Crystal	Symmetry	System	Functional	Remark	Calculated lowest direct bandgap [eV]	expt.
Al$_{4}$InAsSb$_{4}$	R3m	-	r2SCAN meta-GGA	-	0.147	-
KAsO2	Pbcm	-2% biaxial strain in the (100) plane	PBE0@PBE	-	5.763	-
α-silicon nitride	P31c	-	PBE0@PBE	-	6.897	optical gap = 5.6 eV (powder, diffuse reflectance edge)
cubic perovskite lanthanum aluminate	-	-	AM05	-	3.566	LaAlO3 (perovskite, R-3c): band gap = 5.6 eV
Ba3P6N8O6	P-3	+1.5% shear strain between [1-100] and [11-20]	HSE06@PBE	-	6.065	-
Hf2S3Se	Imm2	-	r2SCAN meta-GGA	-	0.557	-
AlGaN$_{2}$	Pm	under biaxial strain of +0.75% in the (100) plane	HSE06@PBE	-	3.413	-
AlInO$_{3}$	Cc	-1.5% strain applied along the [010] axis	HSE06@PBE	-	3.927	-
In3GaP2As2	Pmm2	-	GGA-PBEsol	doubtful: the gap is so narrow that the bands may be crossed or inverted	0.131	-
Bi3AsSe6	-	sheet, +4.8% uniaxial strain along a shortest lattice vector	PBE0@PBE	-	2.083	-
Al$_{2}$Ga$_{3}$InN$_{6}$	P3m1	under biaxial strain of +1% in the (11-20) plane	HSE06@PBE	-	2.057	-
tungsten diselenide (WSe$_{2}$)	-	two-dimensional structure	GGA-PBEsol	-	1.688	-